Formula & Space group & System & Theory & G0W0-corrected r2SCAN minimum direct band gap [eV] & E$_g$,dir − E$_g$ (G0W0 on r2SCAN) [eV] & observed \\
\hline
LiBO2 & Pca21 & - & G0W0 from r²SCAN & 11.89 & 0.26 & LiBO2 (P21/c): optical gap 7.56 eV (vacuum-UV transmission cutoff) \\
BiAc$_3$Se$_3$ & R3c & start: r²SCAN & G0W0 from r²SCAN & 1.35 & 0.00 & - \\
Li$_2$RbSbS$_4$ & I$\bar{4}$2m & start: r²SCAN & G0W0 from r²SCAN & 4.24 & 0.02 & - \\
VAg$_3$S$_4$ & P$\bar{4}$3m & start: r²SCAN & G0W0 from r²SCAN & 2.05 & 0.27 & - \\